Ti₂Sb in I4/mmm by DFT (PBE) -> volume 19.0 A^3/atom
ordered HfSi₁.₅Ge₀.₅N₄ in Cm by SevenNet-l3i5 (machine-learned potential) -> volume 10.6 A^3/atom
face-centered cubic Au by DFT (PBE) -> volume 17.9 A^3/atom; vs experimental value: volume = 16.88 Å³/atom (293 K, diffraction)
In₂Ga₃AlSb₃As₃ in Cm by MACE-MPA-0+D3(BJ) (machine-learned potential) -> volume 27.4 A^3/atom
MnCo in P-6m2 by PET-OMat-S (machine-learned potential) -> volume 10.4 A^3/atom
CdAgZn₂ in Fm-3m by DFT (PBEsol) -> volume 16.1 A^3/atom
ordered Sn₀.₀₆₂₅Ge₀.₃₁₂₅Si₀.₆₂₅ in P1 by DFT (PBEsol) -> volume 21.7 A^3/atom
NbTa₂O₆ in P-3m1 by MACE-MPA-0 (machine-learned potential) (remark: doubtful: it relaxed to a cell whose proportions differ from the given one's by over 8%) -> volume 10.6 A^3/atom